Computed values

Crystal & Symmetry & System & measured & Theory & Remark & Result \\
\hline
Sn2SiGeO8 & Imm2 & - & - & PBE+D3(BJ) & - & volume 11 Å³/atom \\
HfWO4 & Cmmm & (010) surface, 6.9 Å film & - & LDA & - & density of states within about 0.2 eV of the Fermi level 0.673 states/eV per atom \\
Hf$_{3}$CN$_{2}$ & Immm, orthorhombic & - & - & LDA & doubtful: it includes the strain energy of another functional's geometry & formation energy -2.0 eV/atom \\
SnBiSbTe$_{4}$ & R3m, rhombohedral & free-standing 2D crystal, 1 layer & - & r2SCAN & - & calculated band gap 0.9 eV \\
tetrataenite (NiFe) & - & (1 1 0)-oriented surface, 5.2 Å film & - & PBEsol & - & mean distance to the nearest neighbour 2.446 Å; distance between the film's outermost nuclei 3.470 Å; shortest distance between two atoms 2.435 Å \\
Hf$_{2}$Zr$_{2}$C$_{3}$ & R3m, rhombohedral & neutral Hf-site vacancy (V$_{\mathrm{Hf}}$) (site 1 of 2), 28-atom cell & - & r2SCAN & - & density of states within about 0.4 eV of the Fermi level 0.486 states/eV per atom \\
SrCa$_{3}$ & Pm-3m, cubic & - & - & MACE-MPA-0 (machine-learned potential) & - & volume 45 Å³/atom \\
CsNiCl$_{3}$ (caesium nickel chloride) & P6$_{3}$/mmc, hexagonal & neutral Cs self-interstitial (Cs$_{\mathrm{i}}$), 30-atom cell & undoped CsNiCl3 (P63/mmc): optical gap 3.51 eV (powder, diffuse reflectance) & r2SCAN & - & calculated widest gap near the Fermi level 1.022 eV; calculated gap between filled and empty levels 0.108 eV \\
Bi$_{2}$Sb$_{2}$Se$_{3}$TeS$_{2}$ & Pm, monoclinic & - & - & PBEsol+D3 & - & calculated band gap 0.2 eV \\
willemite-II Si3N4 & I-43d & neutral Si-on-N antisite, 28-atom cell & undoped Si3N4 (amorphous): band gap 5.0 eV (approximate value) & HSE06@PBE & - & calculated widest gap near the Fermi level 2.062 eV; calculated gap between filled and empty levels 1.271 eV; net spin moment of the cell 1 μB; largest spin moment on one atom 0.234 μB \\
KNaMg$_{2}$As$_{2}$ & P4mm, tetragonal & neutral Mg-site vacancy (V$_{\mathrm{Mg}}$), 24-atom cell, from the pure elements & - & PET-OMat-S (machine-learned potential) & - & formation energy 2.8 eV \\
wurtzite gallium mononitride(10-10) surface & - & 11.2 Å film & bulk GaN (2H, P63mc): band gap 3.4 eV & HSE06@PBE & - & calculated band gap 2.6 eV \\
BaAl$_{4}$(1 0 0) surface & I4/mmm, tetragonal & 6.9 Å film & - & PBEsol & doubtful: it includes the strain energy of another functional's geometry & surface energy 1.0 J/m2 \\
Pt$_{3}$LiPd & P2/m, monoclinic & - & - & PBEsol & - & formation energy -0.3 eV/atom \\
HfSi$_{2}$C$_{3}$(1 1 0) surface & Cmc2$_{1}$, orthorhombic & 9.9 Å film & - & PBEsol & - & surface energy 2.3 J/m2 \\
Ta3NbO10 & Pm & neutral O vacancy (site 8 of 10), 28-atom cell, from the pure elements & - & LDA & doubtful: it includes the strain energy of another functional's geometry & formation energy 6.7 eV \\
Mo3SeS5 & - & Br substituting for S (site 1 of 3) in a sheet, 20% Br & - & PBE & doubtful & work function 3.9 eV \\
Hf2NbTi3C6 & C2/m & - & - & r2SCAN & - & density of states within about 0.4 eV of the Fermi level 0.187 states/eV per atom \\
In$_{2}$Al$_{3}$P$_{4}$As(11-20) surface & R3m, rhombohedral & 6.0 Å film & - & r2SCAN & - & ionization energy 5.7 eV \\
Ta$_{2}$O$_{5}$ (tantalum(V) oxide) & Cmmm, orthorhombic & (1 0 0)-oriented surface, 7.7 Å film & Ta2O5 (phase not stated): electron affinity 3.2 eV & PW91 & - & electron affinity 4.2 eV \\
α-quartz germanium oxide(0001) surface & P3$_{2}$21, trigonal & 7.7 Å film & - & PET-MAD-S 1.6 (machine-learned potential) & - & surface energy 1.0 J/m2 \\
Ni$_{3}$Ga$_{4}$ & C2/m, monoclinic & - & - & PBE & doubtful: it includes the strain energy of another functional's geometry & formation energy -0.3 eV/atom \\
CoNiSi$_{4}$ & R-3m, rhombohedral & - & - & LDA & - & density of states within about 0.4 eV of the Fermi level 0.189 states/eV per atom \\
Ni$_{2}$InBi & Pmn2$_{1}$, orthorhombic & - & - & SevenNet-l3i5 (machine-learned potential) & - & volume 18 Å³/atom \\
HfTiO$_{4}$ (hafnium titanate) & P2/c, monoclinic & (0 0 1)-oriented surface, 7.6 Å film & - & PBE & - & surface energy 1.3 J/m2 \\
2H-aluminium nitride(10-10) surface & - & 10.8 Å film & bulk AlN (2H, P63mc): band gap 6.2 eV (direct) & PBEsol & - & calculated band gap 2.7 eV \\
CaCl2 & - & (111) film, about 8 Å thick & - & HSE06@PBE & - & electron affinity 1.7 eV \\
TiPtSi & F-43m, cubic & - & - & r2SCAN & - & highest zone-centre vibration of the computed cell 373.3 cm⁻¹ \\
MgZn$_{3}$Sn$_{2}$O$_{8}$ & R-3m, rhombohedral & - & - & PBE & - & density 5.836 g/cm³; mean distance to the nearest neighbour 2.032 Å; lattice constant a 6.175 Å; lattice constant c 15.14 Å; mean distance from Zn to its 6 nearest neighbours 2.130 Å; mean distance from Mg to its 6 nearest neighbours 2.109 Å \\
BaPtSb & P-6m2 & - & - & revPBE & doubtful & density of states within about 0.4 eV of the Fermi level 0.536 states/eV per atom \\
CsRbPdBiAs & Amm2, orthorhombic & - & - & PBE & doubtful & hole mass (harmonic mean over directions) 1.033 m_e \\
NiIBr & R3m, rhombohedral & - & - & rev-vdW-DF2 & - & volume 26 Å³/atom \\